Calculations on pyrite-type ZnSe2 (Pa-3) with HSE06 hybrid DFT yield a calculated minimum direct energy gap of 2.00 eV and a calculated band gap including spin-orbit coupling of 1.64 eV.
With r2SCAN+rVV10, we obtain for 2H-lead diiodide a formation energy per atom of -0.7 eV/atom. Experiment gives it a formation enthalpy of -175.5 kJ/mol (standard enthalpy quoted from a thermochemical table).
With r2SCAN meta-GGA, we obtain for Ba3Al3N5 (P-1, no. 2) a magnetic moment per atom of 0.0 μB/atom.
Calculations on silver tetracyanoborate (P-43m, no. 215) with r2SCAN meta-GGA yield a density of 1.95 g/cm^3, an energy relative to the most stable decomposition products of 585 meV/atom and an atomisation energy per atom of 5.56 eV/atom. Experimentally, it has a density of 1.964 g/cm³ (cubic, X-ray density).
Calculations on zinc-blende GaAs (F-43m) with HSE06 hybrid DFT yield a calculated band gap of 1.4 eV. Experimentally, it has a band gap of 1.43 eV (zincblende).
Calculations on the (001) surface of Zn2SiTe4 (I-4) with r2SCAN+rVV10 yield a surface formation energy of 0.5 J/m².
Calculations on MgFeIr (Imma, no. 74) with r2SCAN meta-GGA yield an elastic shear modulus of 68 GPa and a Young modulus of 178 GPa.
With r2SCAN meta-GGA, we obtain for CsPt2S3 (R-3m, no. 166) an average volume per atom of 26 Å³/atom.